First-principles data

Within MACE-MPA-0 (machine-learned potential), TiSe2O6 (space group P2_1/c, monoclinic) is found to have an average volume per atom of 15.2 A^3/atom. Measurements on it find a volume of 13.75 Å³/atom (diffraction).
Ag3Cu (space group R-3m, rhombohedral) was studied in EAM (force field), where its average volume per atom equals 15.8 A^3/atom.
Hf2Zr3Se7Te3 (space group Cm, monoclinic) was studied in r2SCAN+D3(BJ), where its average volume per atom equals 27.2 A^3/atom.
Mg3Y2Cu2 (space group Cmmm, orthorhombic) was studied in HISS+SOC (remark: doubtful: it relaxed to a cell whose proportions differ from the given one's by over 8%), where its average volume per atom equals 22.6 A^3/atom.